{"compound": "CsAg3Se2", "space_group": "P-3m1", "method": "DFT-PBEsol", "atomic volume [Å3/atom]": 32.2, "expt.": "CsAg3Se2 (C2/m): volume = 26.02 Å³/atom (diffraction)"}
{"compound": "MgBePN3", "space_group": "Cm", "method": "DFT-PBEsol", "average electron effective mass [m0]": 0.52}
{"compound": "MnTeF", "space_group": "P3m1", "method": "DFT-r2SCAN", "remark": "not the ground state", "density of electronic states g(E) within roughly 0.2 eV on either side of the Fermi level [states/eV per atom]": 0.264, "⟨vF⟩ [10⁵ m/s]": 7.085, "degree of spin polarisation around EF [%]": 28.70, "highest spin magnetic moment among all atomic sites [μ_B]": 4.265}
{"compound": "BaMg2O3", "space_group": "Immm", "method": "MN15-L", "calculated min. direct gap [eV]": 3.993}
{"compound": "ZrSe", "space_group": "P6_3/mmc", "method": "DFT-PBEsol", "room-temperature resistivity [micro-ohm cm]": 27.6}
{"compound": "Ga3BNAs3", "space_group": "Amm2", "method": "DFT-PBEsol", "lattice parameter a [Å]": 3.600, "cell parameter along the b axis [Å]": 7.336, "cell parameter along the c axis [Å]": 10.41, "mass density [g cm⁻³]": 5.543, "average distance from each atom to its closest neighbor [Å]": 2.036}
{"compound": "Mg3ZnO4", "space_group": "Cmmm", "system": "biaxial ε∥ = -1%, (001) plane", "method": "PET-MAD-S 1.6 (machine-learned potential)", "directionally averaged lattice thermal conductivity κL at 300 K [W/m-K]": 20.25, "direction-averaged lattice contribution to the thermal conductivity at 300 K with every element isotopically pure [W/m-K]": 21.24}
{"compound": "antimony sulfide", "space_group": "P2_1/c", "system": "biaxial ε∥ = -0.8%, (010) plane", "method": "rVV10", "atomic volume [Å3/atom]": 26.3, "expt.": "unstrained Sb2S3 (Pnma): volume = 24.36 Å³/atom (diffraction)"}
{"compound": "Al4P2AsSb", "space_group": "Pmm2", "method": "PET-OMAD-S+D3(BJ) (machine-learned potential)", "E_form [eV/atom]": -0.32}
{"compound": "WTi2O6", "space_group": "C2", "method": "PET-OMat-S (machine-learned potential)", "arithmetic mean of the Voigt and Reuss shear moduli [GPa]": 8.31, "VRH Young's modulus [GPa]": 23.84, "Poisson's ratio νH in the Hill approximation": 0.435, "longitudinal wave velocity of the polycrystalline aggregate [km/s]": 4.761, "polycrystalline shear wave velocity [km/s]": 1.614, "Debye temperature ΘD from the average sound velocity [K]": 195.8}
{"compound": "TiVTaC3", "space_group": "Imm2", "method": "DFT-HSE06", "calculated energy band gap [eV]": 0.00}
{"compound": "cadmium cyanamide", "space_group": "R-3m", "system": "biaxial ε∥ = -0.5%, (0001) plane", "method": "DFT-r2SCAN", "atomic volume [Å3/atom]": 13.1, "expt.": "unstrained CdCN2 (R-3m): volume = 13.10 Å³/atom (diffraction)"}
{"compound": "manganese aluminum boride MAB phase", "system": "[100] axis strained uniaxially by +2%", "method": "DFT-PBEsol", "atomic volume [Å3/atom]": 8.9, "expt.": "unstrained Mn2AlB2 (Cmmm): volume = 9.35 Å³/atom (diffraction)"}
{"compound": "CuHg2GaTeS3", "space_group": "P1", "method": "DFT-PBEsol", "atomic volume [Å3/atom]": 23.5}
{"compound": "NbMnTe4", "space_group": "P2/m", "method": "N12", "remark": "doubtful: it includes the strain energy of another functional's geometry", "E_form [eV/atom]": -0.20}
{"compound": "KMg4Sb3", "space_group": "R-3m", "system": "+3% (0001) biaxial strain, out-of-plane dimension fixed", "method": "DFT-r2SCAN", "remark": "without LO-TO splitting", "highest-frequency Γ mode without LO–TO splitting [cm-1]": 303}
{"compound": "In4AlN5", "space_group": "R3m", "method": "GFN1-xTB (tight binding)", "bulk modulus [GPa]": 79}
{"compound": "MgScPt", "space_group": "Cmcm", "system": "-4.5% (001) biaxial strain, out-of-plane dimension fixed", "method": "DFT-HSE06", "calculated energy band gap [eV]": 0.00}
{"compound": "zincblende cadmium sulphide", "system": "[001] axis strained uniaxially by -2%", "method": "DFT (LDA)", "E_strained − E_unstrained [meV/atom]": 0.851, "axial stress under uniaxial loading (tensile positive) [GPa]": -0.542}
{"compound": "LaAuSb2", "space_group": "P4/nmm", "system": "lattice parameters set to LaCoSb2 values", "method": "mBEEF", "density of electronic states g(E) within roughly 0.2 eV on either side of the Fermi level [states/eV per atom]": 0.339}
{"compound": "zirconium ditelluride", "space_group": "R-3m", "system": "P = 3 GPa", "method": "rVV10", "atomic volume [Å3/atom]": 29.8}
{"compound": "BeZnSe2", "space_group": "I-42d", "method": "evGW0@r²SCAN", "calculated energy band gap [eV]": 4.01}
{"compound": "CdZnSnO4", "space_group": "Imma", "method": "PET-OMat-S (machine-learned potential)", "bulk modulus [GPa]": 120}
{"compound": "RbKZn2Sb2", "space_group": "P-3m1", "method": "DFT-PBEsol", "average electron effective mass [m0]": 0.05}